Within HSE06, trigonal Cs2AgIrCl6 (space group P-3m1, no. 164) is found to have a lowest optical phonon at the zone centre (negative if imaginary) of 40.85 cm⁻¹. ZrNbV4 (space group F-43m) (+1% uniaxial strain along [111]) was studied in PBEsol (remark: without LO-TO splitting), where its highest zone-center phonon equals 310 cm-1. RbScZnBr3Cl3 (space group P1) was studied in B1WC (remark: doubtful: it includes the strain energy of another functional's geometry), where its energy of mixing from RbScZnBr6 and RbScZnCl6 in the P312 structure equals 0.721 meV/atom. Within BEEF-vdW, rhombohedral Cs4BeP2 (space group R-3m, no. 166) is found to have a volume of 42.8 Å³/atom. hexagonal Ti2WC2Si (space group P6_3mc, no. 186) was studied in HSE06, where its calculated band gap equals 0.00 eV. Within PET-OMAD-S+D3(BJ) (machine-learned potential), monoclinic CsNaK4I6 (space group C2/m, no. 12) is found to have a transverse speed of sound in a polycrystal of 1.319 km/s and an elastic Debye temperature of 128.3 K. Within PBEsol, monoclinic V4CN3 (space group P2/m, no. 10) (using the Nb4CN3 cell parameters) (remark: doubtful) is found to have an electron-phonon coupling constant λ of 0.896 and an electrons' mean free path at 300 K of 1.460 nm. Within PBE0-1/3, AlB2N3 (space group I-4m2) is found to have a calculated smallest direct gap of 6.503 eV. orthorhombic titanium monotelluride (space group Pnma, no. 62) was studied in PET-OMat-S (machine-learned potential), where its volume equals 21.6 Å³/atom. When TiTe (P63/mmc) is measured, the volume is 20.34 Å³/atom (diffraction). trigonal BaMg2P2O8 (space group P-3, no. 147) was studied in PBEsol (remark: doubtful), where its hole mass (harmonic mean over directions) equals 5.963 m_e. trigonal ScAgSe2 (space group P3m1, no. 156) was studied in PBEsol, where its lowest optical phonon at the zone centre (negative if imaginary) equals 58.53 cm⁻¹, its mean electronic relative permittivity equals 10.45 and its long-wavelength refractive index (mean over directions) equals 3.233. trigonal CaCu2Se2 (space group P-3m1, no. 164) was studied in PBEsol (remark: doubtful), where its static dielectric constant equals 15.3.